DFT results

crystal  symmetry  case  functional  remark  result
TmV17B36  No. 65  -  DFT (r2SCAN)  -  volume 8.0 Å³/atom
MgFe6Ge6  No. 191  -  DFT (r2SCAN)  -  computed band gap 0.00 eV
La4Al6O15  No. 15  -  PBEsol ΔSCF, scaled to measurement  -  estimated energy of Ce³⁺'s lowest 4f-5d absorption 3.82 eV
BaMg4Te5  No. 198  -  r2SCAN+rVV10  -  formation energy -1.19 eV/atom
CaNi9Al10  No. 156  -  DFT (r2SCAN)  -  magnetic moment 0.00 μB/atom
Ti2Co3Si  P63/mmc  -  DFT (r2SCAN)  -  formation energy -0.50 eV/atom
PtIn  No. 198  (110) face  DFT (r2SCAN)  -  work function 4.34 eV
OsTeSe  No. 198  -  r2SCAN+rVV10  -  formation energy -0.20 eV/atom
Ba2As7I  P213  -  DFT (r2SCAN)  -  formation energy -0.82 eV/atom
B2 PdBe  Pm-3m  neutral Pd vacancy  r2SCAN with the RPA's correction  -  energy of a vacancy of Pd with the RPA's correction 2.21 eV
Ba2La(CO3)3F  No. 11  -  DFT (r2SCAN)  -  electronic permittivity by r2SCAN 2.93
ordered BaTe1.5Se1.5  No. 8  (201) face  DFT (r2SCAN)  -  surface energy 0.32 J/m2
Y2Sc3RuSn2  No. 123  -  DFT (r2SCAN)  -  volume 24.4 Å³/atom
VTc2Ga  Fm-3m  (211) surface  r2SCAN+rVV10  -  work function 4.44 eV
Al7CrTa16O48  No. 65  -  DFT (r2SCAN)  -  shear modulus 127 GPa; Young's modulus 326 GPa
Ba4Sm2Cu5NbO14  P4/mbm  -  DFT (r2SCAN)  4f moments left out  largest atomic moment 0.50 μB; magnetisation 0.00 T; size of the spin polarisation at Fermi level 0.00 %; lead of parallel spins over the best other order -64 meV per magnetic atom
Sc2Zr5GeS14  No. 2  (001) face  DFT (r2SCAN)  -  ionization potential 6.38 eV
Al3SbTe6  No. 163  -  DFT (r2SCAN)  -  computed least direct gap 1.95 eV; computed band gap with spin-orbit coupling 1.71 eV
CoN  P42/mnm  (310) surface  DFT (r2SCAN)  -  work function 5.44 eV
BaTi15C12S6  No. 162  -  DFT (r2SCAN)  -  density 4.34 g/cm³; energy above competing phases 73 meV/atom; cohesive energy 6.53 eV/atom; states at Fermi level 0.13 per eV per atom
RbAuO2  No. 63  -  evGW0  -  computed band gap 4.50 eV
ordered W0.5Mo1.5C  No. 7  dilute O impurity  DFT (r2SCAN)  -  heat of solution of O on C's site -1.06 eV; heat of solution of O on C's site at saturation 2.11 eV; change of volume by one atom of O on C's site 0.4 Å³
WTeSe  No. 159  -  hybrid DFT (HSE06)  -  computed least direct gap 1.64 eV
Tc3Si  No. 86  dilute Cu impurity  DFT (r2SCAN)  -  heat of solution of Cu 0.63 eV; heat of solution of Cu at saturation 0.63 eV; change of volume by one atom of Cu -2.3 Å³; excess of the heat at saturation over that from the element 0.00 eV
Cs2MoTeF12  No. 1  -  hybrid DFT (HSE06)  -  computed least direct gap 3.04 eV
TlBi15O8F32  No. 1  -  hybrid DFT (HSE06)  -  computed band gap 4.23 eV
Li2MgCl4  No. 65  -  r2SCAN+rVV10  -  density 2.24 g/cm³; energy above competing phases -2 meV/atom; cohesive energy 3.64 eV/atom
Ba7Ca8SnO16  No. 31  -  r2SCAN0  -  computed band gap 4.25 eV
YHf2GaN  No. 63  -  DFT (r2SCAN)  -  formation energy -1.01 eV/atom
ZnRe3N6  No. 193  -  DFT (r2SCAN)  -  bulk modulus 183 GPa
3R-WS2  R3m  neutral S vacancy  r2SCAN+D4  -  change of the net moment by a vacancy 0.00 μB
Sr2WO5  No. 62  -  r2SCANh  -  volume 13.6 Å³/atom